Computed values

[SevenNet-l3i5 (machine-learned potential)] Ca2Ti2O5 (P4/mmm, #123), using the Sr2Ti2O5 cell parameters: bulk modulus K = 87 GPa
[PET-OMat-S (machine-learned potential)] NaCrS2 (sodium chromium disulfide) (P-3m1, #164), using the NaRhS2 cell parameters: second-order elastic constant C44 = 30.26 GPa, Poisson's ratio (Voigt–Reuss–Hill average) = 0.248, longitudinal acoustic velocity (polycrystalline average) = 5.878 km s⁻¹, transverse sound velocity v_t of the polycrystalline aggregate = 3.405 km s⁻¹, Debye temperature from elastic constants = 427.7 K
[r²SCAN+D3(BJ)] Sn2CuO3 (Pmmn, #59): volume = 14.1 Å³ per atom
[r²SCAN] BaRh2Sn (P6_3/mmc, #194), under biaxial strain of -3% in the (10-10) plane: density of states N(E) averaged over approximately E_F ± 0.2 eV = 0.600 states/eV per atom, E(ε) − E(0) = 17.09 meV atom⁻¹, direction-averaged in-plane stress σ_ip (positive for tension) = -3.776 GPa
[TASK] Fe5Al (C2/m, #12), non-spin-polarized: density of states N(E) averaged over approximately E_F ± 0.2 eV = 1.513 states/eV per atom
[GGA-PBEsol] Ba2FeCu3Ga10 (Cm, #8), P = 10 GPa: volume = 16.3 Å³ per atom
[r²SCAN-L] CoPt (R-3m, #166), P = 10 GPa: density of states N(E) averaged over approximately E_F ± 0.2 eV = 0.953 states/eV per atom, Fermi velocity averaged over the Fermi surface = 4.095 10⁵ m/s, spin polarisation in the vicinity of the Fermi level = -64.27 %, largest atomic spin magnetic moment = 1.895 μB; vs measured: CoPt (CuAuI type, P4/mmm) at ambient pressure: ordered moment = 1.6 μB (for Co, ordered)
[PET-OMat-S (machine-learned potential)] RbAg2PS4 (I-42m, #121): volume = 24.0 Å³ per atom
[DFT-LDA] PbSiP2 (P3m1, #156), under biaxial strain of -3% in the (0001) plane: density of states N(E) averaged over approximately E_F ± 0.2 eV = 0.170 states/eV per atom, Fermi velocity averaged over the Fermi surface = 3.063 10⁵ m/s
[HISS] Ru2CoPt4Al (P4/mmm, #123), using the Ru2CoPt4Cu cell parameters: magnetization M = 0.75 μ_B/atom
[GGA-PBEsol] LaLu2TaO7 (Cmcm, #63): computed bandgap = 3.42 eV
[rVV10] C4H3FeO4P (Cc) (remark: doubtful): hole effective mass (harmonic mean over directions) = 8.050 m_0
[GAM] Hg4ZnSeTe4 (R3m, #160): formation energy per atom = -0.09 eV atom⁻¹
[r²SCAN] Ni6Cu2Sn4BiSb (P1, #1): calculated density = 8.977 g/cc, average nearest-neighbor distance ⟨d_NN⟩ = 2.527 angstrom, unit cell dimension a = 6.333 angstrom, cell parameter along the b axis = 6.539 angstrom, c = 6.545 angstrom, mean radius of the first coordination shell around the copper site = 2.731 angstrom
[rVV10] C5H8NO3PS (P2_1/c, #14), P = 3 GPa: volume = 9.1 Å³ per atom; vs measured: C5H8NO3PS (P21/c) at ambient pressure: volume = 10.47 Å³/atom (180 K, diffraction)
[SCAN] Al4B3N3As4 (R3m, #160): density of states N(E) averaged over approximately E_F ± 0.4 eV = 0.195 states/eV per atom
[SOGGA] MnPt7Si2 (I4/mmm, #139), -1% [001] uniaxial strain: density of states N(E) averaged over approximately E_F ± 0.2 eV = 0.444 states/eV per atom, spin polarisation in the vicinity of the Fermi level = 10.56 %, largest atomic spin magnetic moment = 3.751 μB
[DD-r²SCANH] CaZrN2 (R-3m, #166), P2/m chemical order, 50% hetero-pairs: computed bandgap = 1.51 eV
[DFT-LDA] PbMg5Se4Te2 (P3m1) (remark: doubtful: it includes the strain energy of another functional's geometry): formation energy per atom = -0.94 eV atom⁻¹
[vdW-DF2] Ge2O3 (Pnma): computed bandgap = 3.01 eV
[HSE] rock-salt YN (Fm-3m), -0.75% uniaxial strain along [001]: volume = 14.5 Å³ per atom; vs measured: unstrained YN (Fm-3m): volume = 14.50 Å³/atom (diffraction)
[vdW-DF2] ZrNi2Zn3 (P6/mmm, #191) (remark: doubtful: the average over energy may be far from the value at the Fermi level itself, and can even change the other way): density of states N(E) averaged over approximately E_F ± 0.2 eV = 0.712 states/eV per atom
[rev-vdW-DF2] WVS2Te2 (P-6m2, #187), non-spin-polarized: density of states N(E) averaged over approximately E_F ± 0.4 eV = 0.738 states/eV per atom, ΔE with respect to the FM-initialized state = 6.09 meV per V atom
[r²SCAN] Rb2Cu2TiS4 (P4_2/mcm, #132), under biaxial strain of +0.5% in the (001) plane: hole effective mass (harmonic mean over directions) = 1.078 m_0, E(ε) − E(0) = 0.222 meV atom⁻¹, direction-averaged in-plane stress σ_ip (positive for tension) = 0.409 GPa